{"compound": "tetragonal MnCoPd3Cu3", "space_group": "No. 115", "method": "SevenNet-l3i5 (machine-learned potential)", "remark": "without LO-TO splitting", "highest zone-center phonon [cm-1]": 226}
{"compound": "monoclinic indium monoselenide", "system": "ε_biax = +2.25% in the (010) plane", "expt.": "unstrained InSe (γ (3R), R3m): highest zone-centre phonon = 225 cm⁻¹ (single crystal, A1 nonpolar mode, Raman scattering)", "method": "PET-OMAD-S+D3(BJ) (machine-learned potential)", "remark": "without LO-TO splitting", "highest zone-center phonon [cm-1]": 206}
{"compound": "rhombohedral Pb3Cd2S4Se", "space_group": "No. 160", "method": "MACE-MPA-0 (machine-learned potential)", "remark": "without LO-TO splitting", "highest zone-center phonon [cm-1]": 254}
{"compound": "hexagonal Nb2TaMoP4", "space_group": "No. 187", "method": "MACE-MPA-0 (machine-learned potential)", "remark": "without LO-TO splitting", "highest zone-center phonon [cm-1]": 287}
{"compound": "wurtzite boron phosphide", "expt.": "BP (zinc blende, F-43m): highest zone-centre phonon = 794 cm⁻¹ (300 K, Raman scattering)", "method": "GGA-PBEsol", "remark": "without LO-TO splitting", "highest zone-center phonon [cm-1]": 807}
{"compound": "hexagonal hafnium diboride", "system": "ε_[0001] = -3%, uniaxial", "method": "GGA-PBE", "remark": "without LO-TO splitting", "highest zone-center phonon [cm-1]": 770}
{"compound": "orthorhombic sodium tetrafluoroborate", "system": "ε_biax = -1% in the (001) plane", "method": "GGA-PBE", "remark": "without LO-TO splitting", "highest zone-center phonon [cm-1]": 1065}
{"compound": "hexagonal boron nitride (BN)", "space_group": "No. 187", "system": "ε_biax = +1% in the (0001) plane", "expt.": "unstrained BN (hexagonal, AA' stacking, P63/mmc): highest zone-centre phonon = 1367 cm⁻¹ (infrared spectroscopy)", "method": "r²SCAN+rVV10", "remark": "without LO-TO splitting", "highest zone-center phonon [cm-1]": 1312}
{"compound": "tetragonal PbSrTi2O6", "space_group": "No. 99", "method": "GGA-PBE", "remark": "without LO-TO splitting", "highest zone-center phonon [cm-1]": 773}
{"compound": "tetragonal SrHfSb2Se2", "space_group": "No. 99", "method": "PET-OMat-S (machine-learned potential)", "remark": "without LO-TO splitting", "highest zone-center phonon [cm-1]": 175}
{"compound": "CuPt-ordered Ga2PAs", "system": "(0001) plane strained biaxially by +2.25%, remaining dimensions unchanged", "method": "GFN1-xTB (tight binding)", "remark": "without LO-TO splitting", "highest zone-center phonon [cm-1]": 291}
{"compound": "K2CdF2Cl2", "space_group": "P4/mmm", "method": "LDA", "remark": "without LO-TO splitting", "highest zone-center phonon [cm-1]": 481}
{"compound": "Ta3W3Al2C4", "space_group": "P-3m1", "method": "PET-OMat-S (machine-learned potential)", "remark": "without LO-TO splitting", "highest zone-center phonon [cm-1]": 688}
{"compound": "CsCl-type AlRu", "method": "GGA-PBEsol", "remark": "without LO-TO splitting", "highest zone-center phonon [cm-1]": 324}
{"compound": "KLaTi2O6", "space_group": "Fm-3m", "method": "SevenNet-l3i5 (machine-learned potential)", "remark": "without LO-TO splitting", "highest zone-center phonon [cm-1]": 808}
{"compound": "Au5Al", "space_group": "R32", "method": "PET-OMat-S (machine-learned potential)", "remark": "without LO-TO splitting", "highest zone-center phonon [cm-1]": 144}
{"compound": "V2SiN2S2", "space_group": "P-6m2", "system": "-2.4% biaxial strain in the (0001) plane", "method": "GGA-PBEsol", "remark": "without LO-TO splitting", "highest zone-center phonon [cm-1]": 1021}
{"compound": "PbSb2Te4", "system": "sheet", "method": "GGA-PBEsol", "remark": "without LO-TO splitting", "highest zone-center phonon [cm-1]": 168}
{"compound": "rock salt lanthanum arsenide", "system": "ε_[110] = +0.5%, uniaxial", "method": "GGA-PBEsol", "remark": "without LO-TO splitting", "highest zone-center phonon [cm-1]": 131}
{"compound": "hexagonal ScH2Cl", "space_group": "No. 191", "method": "GGA-PBEsol", "remark": "without LO-TO splitting", "highest zone-center phonon [cm-1]": 1355}
{"compound": "cubic mercury telluride (HgTe)", "space_group": "No. 216", "system": "ε_[001] = +1.6%, uniaxial", "expt.": "HgTe (zinc blende, F-43m): highest zone-centre phonon = 116 cm⁻¹ (film, 1.5 K, resonant Raman scattering)", "method": "MACE-MPA-0+D3(BJ) (machine-learned potential)", "remark": "without LO-TO splitting", "highest zone-center phonon [cm-1]": 107}
{"compound": "auricupride (AuCu3)", "system": "ε_[001] = +1%, uniaxial", "method": "CHGNet 0.3.0 (machine-learned potential)", "remark": "without LO-TO splitting", "highest zone-center phonon [cm-1]": 180}
{"compound": "trigonal Al2NP", "space_group": "No. 156", "system": "(0001) plane strained biaxially by +2%, remaining dimensions unchanged", "method": "AM05", "remark": "without LO-TO splitting", "highest zone-center phonon [cm-1]": 633}
{"compound": "δ-WN", "space_group": "P-6m2", "method": "PET-OMat-S (machine-learned potential)", "remark": "without LO-TO splitting", "highest zone-center phonon [cm-1]": 388}